compound, space group, case, theory, remark, E_f [eV atom⁻¹], measured
Ir₂PdTi₃, P4/mmm, -, r2SCAN, -, -0.81, -
Al₃Ni₂Ru, P4/mmm, -, PET-OMat-S (machine-learned potential), -, -0.67, -
TaNb2Si6, C222, -, r2SCAN, -, -0.51, -
Ag2HgGeSOTe2, P1, -, LDA, doubtful: it includes the strain energy of another functional's geometry, -0.27, -
CrBr₂ (chromium(II) bromide), P4₂/mnm, -, r2SCAN, -, -1.12, "CrBr2 (monoclinic, C2/m): formation enthalpy = -302.1 kJ/mol (298 K)"
HfTe₆TiZr, Cm, -, r²SCAN+rVV10, doubtful: it includes the strain energy of another functional's geometry, -0.94, -
WS₂ (tungsten disulfide), Pmn2₁, -, r²SCAN+D3(BJ), -, -0.82, WS2 (P63/mmc): formation enthalpy = -259.4 kJ/mol (thermochemical tables)
GeS₂SeSnTe, P1, -, rev-vdW-DF2, -, -0.22, -
FeRhTi₄, P4/mmm, -, PBEsol, -, -0.45, -
Be2Y2SiO7, P-421m, -, r²SCAN+D3(BJ), -, -3.49, -
Hf₂Se₄Te₆Zr₃, Cm, "2D slab, 1 monolayer", rev-vdW-DF2, doubtful: it includes the strain energy of another functional's geometry, -0.98, -
O₆PdSr₂Te, C2/m, -, PBEsol, -, -1.86, -
AlAs₂Ga₃PSb, P1, -, HSE06, -, -0.43, -
Li2AlGaTe4, I-4, -, PBEsol, -, -0.62, -
Ta3NbPd8, Immm, -, r2SCAN, -, -0.44, -
TiNbAl, P63/mmc, -, r2SCAN, -, -0.38, -
C₈NbTi₄VW₂, C2/m, -, PBEsol, -, -0.63, -
Y3Pt2Ni, P21/m, -, MACE-MPA-0 (machine-learned potential), -, -0.99, -
MgPbSe2, R3m, -, r²SCAN+rVV10, -, -0.98, -
Pt₈Sn, I4/mmm, -, mBEEF, doubtful: it includes the strain energy of another functional's geometry, -0.16, -
AsCu₆PS₄Se₄, Amm2, -, SOGGA, -, -0.17, -
BaFe₄Se₈Sr, P4/m, -, PBEsol, not the ground state, -0.70, -
Ta3Mo2Rh, Cmmm, -, PET-OMAD-S (machine-learned potential), -, -0.31, -
Au₄Cu, I4/mmm, -, SOGGA, doubtful: it includes the strain energy of another functional's geometry, -0.01, -
B₄ReU, Cmmm, -, HSE06, doubtful: it includes the strain energy of another functional's geometry, -0.62, -
Li₄O₆TiZr, C2, -, r2SCAN, -, -2.97, -
Pd₈SeTe, C2, -, PET-OMAD-S (machine-learned potential), -, -0.15, -
B₂InNb₄P, P6̄m2, -, PBEsol, -, -0.68, -
CaNi₄Sr₇, P1, -, r2SCAN, -, 0.00, -
La4H3F9, Cm, -, HSE06, -, -3.39, -
Zr6B2CS3, C2/m, -, PBEsol, -, -1.32, -
BeMn₃Se₄, P4̄3m, -, HSE06, not the ground state, -0.97, -